compound; symmetry; case; method; remark; result; experiment
2H-SiC; -; +2% biaxial strain in (11-20), no Poisson relaxation; DFT-PBEsol; -; computed smallest direct gap 3.799 eV; unstrained SiC (3C, F-43m): smallest direct gap = 6.0 eV (298 K)
SnCu; R-3m; -; PET-OMat-S (machine-learned potential); -; volume 19.1 Å³ per atom; SnCu (P63/mmc): volume = 19.33 Å³/atom (diffraction)
Hg2AsF; R3m; -; RPBE; -; volume 28.3 Å³ per atom; -
IrNi5Cu2Al8; Cmmm; -; DFT-PBEsol; -; "lattice constant a 5.827 Å; lattice constant b 8.213 Å; lattice constant c 8.199 Å; density 7.013 g/cm³; mean distance to the nearest neighbour 2.497 Å; shortest distance from Cu to its first shell of neighbours 2.513 Å"; -
Cs4TlNbBr12; R-3m; -; HSE06@PBE; -; computed band gap 2.02 eV; -
Ru2Si; Pnma; +1% biaxial strain in the (100) plane; DFT-r2SCAN; -; "density of states within about 0.4 eV of the Fermi level 0.750 states/eV per atom; energy relative to the unstrained cell 3.985 meV/atom; mean in-plane stress, positive in tension 4.806 GPa"; -
CuAu-ordered GaAlN2; -; -; GW (G0W0@PBE); -; computed smallest direct gap 3.825 eV; -
BaPbPI; Pmm2; -; DFT-PBE; -; lowest optical phonon at the zone centre (negative if imaginary) -27.22 cm⁻¹; -
rock-salt RbCl; Fm-3m; under biaxial strain of +3% in the (001) plane; revPBE; -; computed band gap 5.17 eV; unstrained RbCl (rock salt, Fm-3m): band gap = 8.5 eV (mostly low-temperature values)
ScAlN2; P3m1; -; LAK; -; volume 12.6 Å³ per atom; -
HfZr2TiSe8; Amm2; -; DFT-PBEsol; doubtful: the gap is so narrow that the bands may be inverted; hole mass (harmonic mean over directions) 0.240 m_e; -
Au3Ag2; P4/mmm; -; PET-OMat-S (machine-learned potential); -; energy of formation -0.04 eV per atom; -
CuAgCl2; P4/mmm; -; DFT-PBEsol; doubtful: the gap is so narrow that the bands may be crossed or inverted; computed smallest direct gap 1.132 eV; -
sillimanite (Al2SiO5); -; under biaxial strain of +1.6% in the (100) plane; DFT-r2SCAN; -; volume 10.5 Å³ per atom; unstrained Al2SiO5 (Pnma): volume = 10.38 Å³/atom (298 K, diffraction)
HfSiO4; Cmmm; -; BLYP; -; volume 10.7 Å³ per atom; HfSiO4 (I41/amd): volume = 10.73 Å³/atom (diffraction)
SrBi2O6; P-31m; -3% [0001] uniaxial strain; DFT-PBEsol; -; "lattice constant a 5.613 Å; lattice constant c 5.185 Å; density 7.062 g/cm³; mean distance to the nearest neighbour 2.167 Å; shortest distance from O to its first shell of neighbours 2.123 Å; longest distance from O to its first shell of neighbours 2.123 Å"; unstrained SrBi2O6 (P-31m): a = 5.541, c = 5.34 Å (diffraction)